DFT results

LDA run on GeGa2Te4 (I-4m2) finished: lowest optical phonon at the zone centre (negative if imaginary) = -43.09 cm⁻¹
GGA-PBE run on InGa3AlP5 (R3m) finished: energy of formation = -0.40 eV/atom
GGA-PBEsol run on hexagonal WO3 (P6/mmm), +1% uniaxial strain along [1-100] (remark: doubtful) finished: hole mass (harmonic mean over directions) = 1.840 m_e
GGA-PBE run on Cd2Ag3In3 (P-6m2) finished: density of states within about 0.2 eV of the Fermi level = 0.313 states/eV per atom
GGA-PBEsol run on TaMo (Cmmm) finished: volume = 16.4 Å³/atom
PW91 run on niobium finished: elastic constant C44 = 10.76 GPa, Poisson's ratio (Hill average) = 0.440, longitudinal speed of sound in a polycrystal = 4.910 km/s, transverse speed of sound in a polycrystal = 1.613 km/s, elastic Debye temperature = 207.9 K; vs measured: C44 28.7 GPa (single crystal, 300 K), Poisson's ratio 0.397 (bcc, 298 K), longitudinal speed of sound 5.033 km/s (bcc, polycrystal, textured, <110> along BD), transverse speed of sound 2.076 km/s (298 K, quasi-isotropic), Debye temperature 275 K (low-temperature value)
GGA-PBEsol run on LiI (P63mc), -2.25% biaxial strain in the (0001) plane finished: calculated band gap = 4.31 eV; vs measured: LiI (P63mc): optical gap 6.12 eV (film, exciton spectrum)
r²SCAN run on Sr2ZrHfO6 (Amm2), pressure: 6 GPa finished: calculated band gap = 4.07 eV
PET-OMat-S (machine-learned potential) run on LaPd2Ga3 (P6/mmm) finished: energy of formation = -0.75 eV/atom
PW91 run on In4TeS3, sheet, +2% biaxial strain in its plane finished: calculated smallest direct gap = 1.762 eV
PET-OMat-S (machine-learned potential) run on TmFe2In (Fm-3m) finished: lowest optical phonon at the zone centre (negative if imaginary) = 71.52 cm⁻¹
PET-OMat-S (machine-learned potential) run on PbCdSSe (P63mc) finished: volume = 29.8 Å³/atom
GFN1-xTB (tight binding) run on Co2NiSi6 (Immm) finished: volume = 14.0 Å³/atom
GGA-PBE run on silver tetrafluoroborate (Cmcm) (remark: doubtful: it includes the strain energy of another functional's geometry) finished: energy of formation = -2.25 eV/atom
SevenNet-0 (machine-learned potential) run on BaZnNF (P4/nmm) finished: energy of formation = -1.50 eV/atom
LDA run on BaPbH4 (P-6m2) finished: density = 7.112 g/cm³, mean distance to the nearest neighbour = 2.447 Å, lattice constant a = 4.142 Å, lattice constant c = 5.478 Å, mean distance from the Ba site to its 3 nearest neighbours = 2.391 Å